B3LYP run on orthorhombic palladium monogermanide finished: ΔE_f = -0.41 eV per atom
SCAN run on cubic cesium silver bismuth chloride finished: ΔE_f = -1.56 eV per atom
r2SCAN+rVV10 run on rock-salt cesium fluoride finished: ΔE_f = -2.92 eV per atom [experiment: formation enthalpy -554.8 kJ/mol (298 K, thermochemical table)]
optB86b-vdW run on orthorhombic Re2P (Pnma) finished: ΔE_f = -0.29 eV per atom